DFT results

Task: estimate the r2SCAN+D4 result for Ir2Si3Te3 (space group #148).
Answer: enthalpy of formation -0.45 eV per atom

Q: What does r²SCAN give for ordered Ga0.5Al1.5O3 (space group #2)?
A: The theoretical VBM–CBM gap is 5.80 eV.
Experimentally, Ga0.5Al1.5O3 (alloy, R-3c) has a band gap of 7.88 eV (film, XPS energy-loss onset).

Q: What does r²SCAN give for LaNb6Ga4B8 (space group #65) (non-spin-polarized)?
A: The theoretical VBM–CBM gap is 0.00 eV.

Q: What does r2SCANh give for FeMoO3 (space group #12)?
A: The magnetization M is 0.00 Bohr magnetons per atom.

Q: What does r²SCAN give for Ni4Pd4Cu (space group #139) (remark: the magnetic order is undecided)?
A: The magnetization M is 0.44 Bohr magnetons per atom.

Task: estimate the r²SCAN result for B2CO (space group #6).
Answer: theoretical direct band gap 4.00 eV

Q: What does r²SCAN give for Ba5C2F2 (space group #139) (remark: the magnetic order is undecided)?
A: The maximum magnetic moment on an individual atom is 0.09 μB, the spontaneous magnetization is 0.08 T and the magnitude of the spin polarization at the Fermi level is 18 %.

Q: What does r2SCAN+rVV10 give for CuMgCrTe3 (space group P63mc)?
A: The crystal density is 5.44 g/cm³, the energy relative to competing phases is 149 meV per atom, the crystal binding energy relative to isolated atoms is 3.29 eV per atom and the DOS at the Fermi level is 0.22 per eV per atom.

Task: estimate the r²SCAN result for chalcopyrite BeCN2.
Answer: shear modulus 308.1 GPa and modulus of elasticity 706 GPa

Task: estimate the r²SCAN result for orthorhombic YFO (space group #62).
Answer: max. AM spin splitting 0.10 eV, mean altermagnetic spin-splitting energy ⟨ΔE⟩ 0.019 eV and energy of the lowest non-altermagnetic order relative to the lowest altermagnetic order 35.8 meV per magnetic atom

Task: estimate the r2SCAN+rVV10 result for a LiHg2InS4(001) slab (space group #121).
Answer: surface energy per unit area 0.35 J/m2

Task: estimate the r²SCAN result for Sc4MgSi2 (space group #2).
Answer: atomic volume 20.6 Å³/atom